First-principles data

formula  symmetry  case  method  result  expt.
ordered BaS0.2Se0.8  Immm, No. 71  -  MGGAC  calculated minimum direct band gap 2.826 eV  -
C7H8N4Te  P21  -3% biaxial strain in the (010) plane, other dimensions held  mBEEF  calculated minimum direct band gap 1.870 eV  -
AlNbO4  P2/c, No. 13  -  r2SCAN  calculated minimum direct band gap 3.826 eV  -
GaLi2Se4Tl  I-42m, No. 121  -  HSE06  calculated minimum direct band gap 1.591 eV; hole effective mass (harmonic mean over directions) 0.423 mₑ  -
ordered Ba0.75Sr0.25O  Amm2, No. 38  -  HSE06  calculated minimum direct band gap 3.305 eV; hole effective mass (harmonic mean over directions) 1.923 mₑ  -
C9H4Cl3IO  P-1  at 1.5 GPa  MN15  calculated minimum direct band gap 6.085 eV  -
AuCN  P6mm, No. 183  -  HSE06+D3  calculated minimum direct band gap 2.934 eV; hole effective mass (harmonic mean over directions) 1.635 mₑ; median optical transition energy 7.159 eV  -
Cd2HfO6Ti  R3, No. 146  -1.5% [0001] uniaxial strain  DSH  calculated minimum direct band gap 5.578 eV  -
BMg3N3  P4/mmm, No. 123  -1% (001) biaxial strain  mBJ  calculated minimum direct band gap 1.548 eV  -
CO2  P42/mnm  -  vdW-DF-cx  calculated minimum direct band gap 7.320 eV  -
BaNb2O6  Pmma  -0.8% biaxial strain in the (010) plane  TPSSh  calculated minimum direct band gap 3.385 eV  unstrained BaNb2O6 (C2221): band gap 3.77 eV (powder, diffuse reflectance)
Cd2MgO4Sn  Imm2, No. 44  -  r2SCAN  calculated minimum direct band gap 1.622 eV  -